Ta6CN2 (#149) was studied in r²SCAN, where its volume equals 13.4 Å³/atom.
LaAu2Al3 (#191) was studied in PBE, where its volume equals 20.0 Å³/atom.
Within PBE, NaCrS2 (sodium chromium disulfide) (#186) is found to have a volume of 18.0 Å³/atom. As measured, NaCrS2 (R-3m) has a volume of 17.67 Å³/atom (4 K, diffraction).
Within r²SCAN, Ba3Tm4O9 (#146) is found to have a volume of 16.3 Å³/atom. Experiment gives it a volume of 16.51 Å³/atom (diffraction).
AlP3O9 (aluminum metaphosphate) (#62) was studied in r2SCAN+rVV10, where its volume equals 15.2 Å³/atom. As measured, AlP3O9 (P21/c) has a volume of 13.98 Å³/atom (296 K, diffraction).
Ba3MnRu2O9 (R-3m) was studied in r2SCAN+U, where its volume equals 13.7 Å³/atom.
Cs2MnPdCl6 (R-3m) was studied in r2SCAN+U+rVV10, where its volume equals 25.6 Å³/atom.
Cs2TiTe3 (#63) was studied in PBE, where its volume equals 53.4 Å³/atom.
Tl3Cr(O2)4 (#121) was studied in r2SCAN+U, where its volume equals 15.6 Å³/atom.
KAuSe2 (P4/mbm) was studied in r²SCAN, where its volume equals 27.9 Å³/atom. When it is measured, the volume is 27.16 Å³/atom (diffraction).
Zr2Co3Bi2 (#115) was studied in r²SCAN, where its volume equals 17.9 Å³/atom.
Within r2SCAN+D4, (CNCl)2(CO2) (#12) is found to have a volume of 18.3 Å³/atom.
CuF6 (R-3) was studied in r²SCAN, where its volume equals 12.3 Å³/atom.
RbLa2CuS6 (#12) was studied in r2SCAN+rVV10, where its volume equals 25.1 Å³/atom.
PdRhTe2I2 (#12) was studied in r2SCAN+rVV10, where its volume equals 29.2 Å³/atom.
FeWO4 (iron tungstate) (#13) was studied in PBE, where its volume equals 12.5 Å³/atom. As measured, it has a volume of 11.26 Å³/atom (diffraction).
RbAgNiF6 (#216) was studied in r2SCAN+U, where its volume equals 14.9 Å³/atom.
CoSn-type PtTl was studied in r2SCAN+rVV10, where its volume equals 21.5 Å³/atom.
Within HSE06, K2TiF6 (potassium hexafluorotitanate) (#186) is found to have a volume of 15.8 Å³/atom. In experiments on K2TiF6 (P-3m1), the volume is 14.63 Å³/atom (diffraction).
Within r²SCAN, WOsB (Ima2) is found to have a volume of 11.7 Å³/atom.
Within PBE, CaYON (P21/c) is found to have a volume of 14.7 Å³/atom.
NpIr2Ge2 (#139) was studied in r²SCAN, where its volume equals 18.0 Å³/atom.
V5F18 (#12) was studied in r2SCAN+U, where its volume equals 17.5 Å³/atom.
Within HSE06, Na2CuP (#63) is found to have a volume of 19.8 Å³/atom. When it is measured, the volume is 20.05 Å³/atom (diffraction).